Computed values

Formula, Symmetry, Case, Method, V/N [Å^3/atom], lab value
ordered CdS₀.₈₇₅Se₀.₁₂₅, P3m1, +3% uniaxial strain along [1-100], Stillinger-Weber (force field), 25.6, -
TaRhRu2, P4/mmm, -, SevenNet-0 (machine-learned potential), 14.9, -
Ru2 Ta1 Ti1, P4/mmm, -, r2SCAN meta-GGA, 15.1, -
Al2 As2 Mg1, R-3m, -, DFT (PBE), 21.9, -
In9 K1 Ni2, P6/mmm, -2% biaxial strain in the (11-20) plane, PET-OMat-S (machine-learned potential), 24.4, "unstrained In9 K1 Ni2 (P6/mmm): volume = 23.64 Å³/atom (293 K, diffraction)"
ordered Ga₀.₅In₀.₅N, P3m1, -, DFT (PBE), 13.9, -
ordered Sr₀.₅Ca₀.₅Pt₃O₄, Pm-3, -, MACE-MPA-0 (machine-learned potential), 12.7, -
ordered W₀.₇₅Mo₀.₂₅S₁.₅Se₀.₅, P3m1, +3% uniaxial strain along [11-20], MACE-MPA-0+D3(BJ) (machine-learned potential), 18.8, -
ZnIn₂O₄ (zinc indate), Pnma, at 6 GPa, r2SCAN meta-GGA, 12.3, -
Rh1 Ru2, Cmcm, -1% biaxial strain in the (100) plane, PET-OMAD-S (machine-learned potential), 13.2, -
cubic zinc monosulfide, -, +1% biaxial strain in the (111) plane, DFT (PBEsol), 19.5, unstrained ZnS (F-43m): volume = 19.84 Å³/atom (diffraction)
Hg2Fe2Nb2O9, P-3c1, -, PBE+U, 14.1, -
YNbCS, R3m, -, PET-OMat-S (machine-learned potential), 16.0, -
ordered Ta₀.₂₅Nb₀.₇₅P, C2, -, r2SCAN+D3(BJ)-ATM, 15.8, -
Ag1 Co1 Sn1, I4/mmm, -, DFT (PBEsol), 16.3, -
NaO4I, I41/a, +1.2% uniaxial strain along [110], CHGNet 0.3.0 (machine-learned potential), 14.5, unstrained NaO4I (I41/a): volume = 14.18 Å³/atom (diffraction)
ZrTe, P-6m2, -, DFT (PBE), 24.1, volume = 23.68 Å³/atom (diffraction)
Ag1 Li3 Mn3 O6, P1, -, PBE+U, 11.7, -
Ni4 Si1 Tb1, Cmmm, +0.5% biaxial strain in the (001) plane, PET-OMat-S (machine-learned potential), 13.7, -
ordered HgSe₀.₅Te₀.₅, P3m1, -, LAK, 34.8, -
Hf2 N3 Ti1, Immm, -, PET-OMat-S (machine-learned potential), 11.1, -
Co3 Rh3 W2, Amm2, -, TPSS, 12.8, -
Cs1 Na1 Te1, P4/nmm, -, DFT (PBE), 45.9, -
Mg3 Se1 Te2, P3m1, -, r2SCAN+D4, 30.7, -
AlCl₂ (aluminium dichloride), Pnna, -, DFT (PBEsol), 27.8, -
ordered Ge₀.₁₂₅Si₀.₈₇₅, P-43m, -2.25% biaxial strain in the (001) plane, DFT (PBE), 20.2, -
orthorhombic CaCl2, Pnnm, -, LAK, 27.6, volume = 28.09 Å³/atom (diffraction)
C4 Ge1 Pb5, R3m, at 0.5 GPa, PW91, 22.3, -
N6 Nb4 Ta1 Ti1, P3m1, -, MACE-MPA-0 (machine-learned potential), 10.7, -
Cd (elemental cadmium), Fm-3m, at 8 GPa, WC, 18.9, Cd (P63/mmc) at ambient pressure: volume = 21.59 Å³/atom (diffraction)
LiCl (lithium chloride), I4/mmm, -, DFT-LDA, 18.4, LiCl (Fm-3m): volume = 17.00 Å³/atom (diffraction)
Cs₂GeF₆ (caesium hexafluorogermanate), Fm-3m, -, PET-MAD-S 1.6 (machine-learned potential), 20.1, volume = 20.18 Å³/atom (diffraction)